compound & space group & system & functional & remark & result & experimental value \\
\hline
TiSe2 & P21/c & - & GAM & without LO-TO splitting & highest optical phonon frequency at Γ 264 1/cm & - \\
VMo₂ & P-3m1, no. 164 & - & LDA+SOC & - & density of states within about 0.2 eV of the Fermi energy 0.580 states/eV per atom; mean Fermi velocity ⟨v_F⟩ 6.218 10⁵ m/s & - \\
Sr₂NiAl & R3m, no. 160 & - & HSE06 & - & formation enthalpy -0.2 eV per atom & - \\
half-Heusler HfIrBi & F-43m, no. 216 & - & LDA & - & formation enthalpy -0.6 eV per atom & - \\
YIn₂Cu₃O₆ & C2/m, no. 12 & - & r2SCAN & - & mass density 5.882 g/cm3; avg. NN distance r_NN 1.920 angstrom; lattice constant a 5.859 angstrom; cell length b 10.15 angstrom; cell parameter along the c axis 6.072 angstrom; conventional-cell β 108.8 ° & - \\
Ti₂Ag & I4/mmm, no. 139 & - & HSE06 & - & average volume per atom 17 Å^3/atom & - \\
BeZn₃Te₄ & I-42m, no. 121 & +2% biaxial strain in the (001) plane & r2SCAN & - & lattice constant a 6.122 angstrom; cell parameter along the c axis 11.73 angstrom; mass density 5.406 g/cm3; avg. NN distance r_NN 2.551 angstrom; smallest first-neighbour distance of tellurium 2.486 angstrom; maximum distance from Te to its first-shell neighbors 2.677 angstrom & - \\
TiPS & P4/nmm, no. 129 & - & r2SCAN & - & phonon-limited in-plane resistivity ρ_ab at 300 K 36.69 micro-ohm cm; e-ph resistivity at 300 K (I ∥ c) 208.3 micro-ohm cm; λ_ep 0.803; electron MFP at 300 K 2.876 nm & - \\
In2Ga2TiN5 & R3m & - & HSE06 & - & density of states within about 0.2 eV of the Fermi energy 0.067 states/eV per atom; spin polarization near the Fermi level 36.48 %; largest atomic spin magnetic moment 0.475 Bohr magnetons & - \\
SrCaNBr & R3m, no. 160 & - & BLYP+D3(BJ) & - & average volume per atom 22 Å^3/atom & - \\
CdBe₃S₂Te₂ & Pm, no. 6 & - & HSE06 & - & mass density 4.553 g/cm3; avg. NN distance r_NN 2.231 angstrom; lattice constant a 6.756 angstrom; cell length b 3.875 angstrom; cell parameter along the c axis 6.811 angstrom; conventional-cell β 110.2 ° & - \\
CdPbN₂ & I-42d, no. 122 & - & PET-MAD-S 1.6 (machine-learned potential) & - & average volume per atom 17 Å^3/atom & - \\
Ag₂CdVTe₄ & I-42m, no. 121 & -1% uniaxial strain along [001] & HSE06 & - & density of states within about 0.2 eV of the Fermi energy 0.286 states/eV per atom; spin polarization near the Fermi level 64.98 %; largest atomic spin magnetic moment 2.003 Bohr magnetons; strain energy per atom 0.179 meV per atom; applied uniaxial stress (σ > 0 for tension) -0.185 GPa & - \\
Ti2Mo2Pt & I4/mmm & - & r2SCAN & doubtful & product of resistivity and electron mean free path along the c direction 21.07 10⁻¹⁶ Ω m² & - \\
SrPtH₂ & R-3m, no. 166 & - & PET-MAD-S 1.6 (machine-learned potential) & - & elastic constant C44 24.32 GPa; isotropic Poisson ratio (VRH) 0.260; v_L (polycrystal) 3.428 km/s; isotropic aggregate V_S 1.953 km/s; θ_D^el 255.1 K & - \\
rock-salt YN & - & +1.5% uniaxial strain along [001] & HISS & - & calculated smallest direct gap 2.096 eV; strain energy per atom 2.947 meV per atom; applied uniaxial stress (σ > 0 for tension) 4.230 GPa & unstrained YN (Fm-3m): smallest direct gap = 1.45 eV (powder, optical absorption edge) \\